Q: What does TPSS give for BaP3 (C2/m)?
A: The calculated min. direct gap is 0.822 eV.

Task: estimate the DFT-PBEsol result for LuBiO3 (R-3) (at 4 GPa).
Answer: calculated min. direct gap 2.340 eV

Q: What does GW (G0W0@r2SCAN) give for TiMg2O4 (C2/m, No. 12) (fixed Mg2ZrO4 cell)?
A: The calculated min. direct gap is 4.548 eV.

Task: estimate the HSE12s result for matlockite-type BaFCl (+3.6% shear deformation between [001] and [110]).
Answer: calculated min. direct gap 6.904 eV, total energy per atom referenced to zero strain 1.937 meV/atom and σ_shear 0.741 GPa

Q: What does r2SCAN+rVV10 give for SnBi4S7 (P-3m1) (-2.4% uniaxial strain along [11-20])?
A: The calculated min. direct gap is 0.847 eV.

Q: What does MVS give for MgTlSb (P4/nmm)?
A: The calculated min. direct gap is 1.177 eV.

Q: What does HISS give for InAl3P4 (Pmm2)?
A: The calculated min. direct gap is 2.495 eV.

Task: estimate the hybrid DFT (HSE06) result for GaAlNAs (Cc) (on the lattice of GaAlNP).
Answer: calculated min. direct gap 2.214 eV

Task: estimate the DD-r2SCANH result for GeBi4Te7 (P-3m1, No. 164) (ε_[11-20] = -1.6%, uniaxial).
Answer: calculated min. direct gap 0.892 eV
Experimentally, unstrained GeBi4Te7 (P-3m1) has a band gap of 0.22 eV (0 K, intrinsic conductivity against temperature).

Q: What does HSE12s give for MgBaB2O5 (C2, No. 5) (+1% isotropic strain within the (100) plane)?
A: The calculated min. direct gap is 6.770 eV, the total energy per atom referenced to zero strain is 0.902 meV/atom and the mean in-plane stress (negative in compression) is 1.098 GPa.

Task: estimate the hybrid DFT (HSE06) result for Zn3CdMg2Se6 (P3m1, No. 156).
Answer: calculated min. direct gap 2.311 eV

Q: What does GW (G0W0@PBE) give for Ca4AsSbO (I4mm, No. 107)?
A: The calculated min. direct gap is 2.487 eV.